{"compound": "Ba2AcNb7O17 (barium actinium niobium oxide)", "space_group": "#10", "method": "r²SCAN", "energy of formation [eV/atom]": -3.0}
{"compound": "SrAuSb", "space_group": "P63/mmc", "method": "r²SCAN+rVV10", "energy of formation [eV/atom]": -1.0}
{"compound": "Mg2SiC2", "space_group": "#122", "method": "r²SCAN", "energy of formation [eV/atom]": 0.0}
{"compound": "Cs2GeF6", "space_group": "#164", "method": "r²SCAN", "energy of formation [eV/atom]": -3.0}
{"compound": "BaGa2Se4 (barium gallium selenide)", "space_group": "#66", "method": "r²SCAN", "energy of formation [eV/atom]": -1.3}
{"compound": "LiTcO4 (lithium technetium oxide)", "space_group": "#227", "method": "PBEsol", "energy of formation [eV/atom]": -1.7}
{"compound": "kesterite-type Cu2ZnSnS4", "method": "r²SCAN+rVV10", "energy of formation [eV/atom]": -0.6, "observed": "formation enthalpy = -467.6 kJ/mol"}
{"compound": "KNaSO4", "space_group": "#156", "method": "r²SCAN", "energy of formation [eV/atom]": -2.0}
{"compound": "Li2WO3(TeO3)", "space_group": "#159", "method": "r²SCAN+rVV10", "energy of formation [eV/atom]": -2.0}
{"compound": "LuAlTeO6", "space_group": "P312", "method": "r²SCAN+rVV10", "energy of formation [eV/atom]": -2.6}
{"compound": "Na3BaMgSn", "space_group": "P4/nmm", "method": "r²SCAN", "energy of formation [eV/atom]": -0.3}
{"compound": "Sc2B2O5F2", "space_group": "I-42m", "method": "r²SCAN", "energy of formation [eV/atom]": -3.3}